DFT results

Within DFT-HSE06, Sc6S2OSe6 in Imm2 is found to have a volume of 32.1 Å³/atom.

Experimentally, Al3ScC3 (P63/mmc) has a volume of 11.68 Å³/atom (diffraction). Within DFT-r2SCAN, Al3ScC3 in P63/mmc is found to have a volume of 11.6 Å³/atom.

MgLi2SiS4 in I-4 was studied in DFT-r2SCAN, where its volume equals 20.2 Å³/atom.

Within DFT-HSE06, RbLiH2Br2Cl2 in C2 (C2 order with 22% unlike pairs) is found to have a volume of 26.7 Å³/atom.